Calculated properties

| compound | space group | case | measured | method | result |
|---|---|---|---|---|---|
| TaNb2N3 | Amm2 | +2% uniaxial strain along [100], other dimensions held | - | DFT-PBE | avg. NN distance rNN 2.227 Å; smallest first-neighbour distance of nitrogen 2.220 Å; distance from N to its farthest first-shell neighbor 2.244 Å |
| HfZrCN | R3m | +3% biaxial strain in the (0001) plane | - | DFT-PBEsol | lattice parameter along the a axis 3.338 Å; cell length c 15.59 Å; calculated density 9.790 g/cm³; avg. NN distance rNN 2.315 Å; smallest first-neighbour distance of hafnium 2.307 Å; distance from Hf to its farthest first-shell neighbor 2.313 Å |
| delta2-MoN | - | +1.5% biaxial strain in the (11-20) plane | unstrained MoN (P63mc): volume 10.01 Å³/atom (diffraction) | PET-OMAD-S (machine-learned potential) | average volume per atom 10.0 Å^3/atom |
| NbPF | Cmmm | - | - | DFT (LDA) | mean density of states in a window of roughly ±0.2 eV centred on EF 0.545 states/eV per atom |